Experiment gives WO3 (P21/c) an electron mass of 0.9 m_e (298 K, approximate value). HSE06 gives orthorhombic WO3 (#60) an electron effective mass of 0.39 electron masses.

In the lab, C6H6 (P21/c) shows a volume of 8.31 Å³/atom (120 K, diffraction). rVV10 predicts that monoclinic benzene (C6H6) (#14) has a volume of 9.2 Å³ per atom.

HSE06 predicts that Rh3ReAs4 (Pm) has a formation energy of -0.53 eV per atom.

Experiment gives CClN (Pmmn) a volume of 21.63 Å³/atom (diffraction). PBEsol+D3(BJ) gives orthorhombic CClN (#59) a volume of 19.1 Å³ per atom.

optB88-vdW gives Ba4PdCuZn2 (P-6m2) a density of states within about 0.2 eV of the Fermi level of 0.907 states/eV per atom.

r2SCAN gives monoclinic Nb2MoAl12 (#8) (+1% uniaxial deformation along [010]) a lattice constant a of 5.301 Å, a lattice constant b of 18.12 Å, a lattice constant c of 5.248 Å, a density of 4.045 g/cm³, a mean distance to the nearest neighbour of 2.652 Å and a shortest distance from Mo to its first shell of neighbours of 2.587 Å.

LDA+U predicts that CuMoO4-III (#2) (remark: not the ground state) has a magnetic moment of 0.17 μB per atom.

PBEsol+DMFT predicts that triclinic Pt7Ni4 (#2) has a largest lasting moment of a d shell in the paramagnet of 0.434 μB, a largest instantaneous moment of a d shell of 1.062 μB and a mass enhancement of the quasiparticles of 1.677.

r2SCAN gives trigonal Pb7Si2C3 (#156) a volume of 23.6 Å³ per atom.

PBEsol predicts that orthorhombic MnFe3Al2 (#65) has a longest distance from Mn to its first shell of neighbours of 2.444 Å.

PBEsol predicts that monoclinic CsVAs2O7 (#5) has a mean distance from the O site to its 2 nearest neighbours of 1.857 Å.

r2SCAN gives Ca8Sn3GeP8 (P1) (remark: doubtful: it includes the strain energy of another functional's geometry) a formation energy of -0.95 eV per atom.

When MgTiO3 (R-3) is measured, the volume is 10.25 Å³/atom (diffraction). PBEsol gives orthorhombic perovskite MgTiO3 a volume of 9.8 Å³ per atom.

r2SCAN gives Ni5Ge (C2/m) a volume of 10.9 Å³ per atom.

HISS predicts that trigonal ScNb3C2P2 (#156) (+1% uniaxial deformation along [1-100]) has a volume of 13.7 Å³ per atom.

SevenNet-0 (machine-learned potential) gives Ag5Pd5Sn2 (Pmmm) a formation energy of -0.18 eV per atom.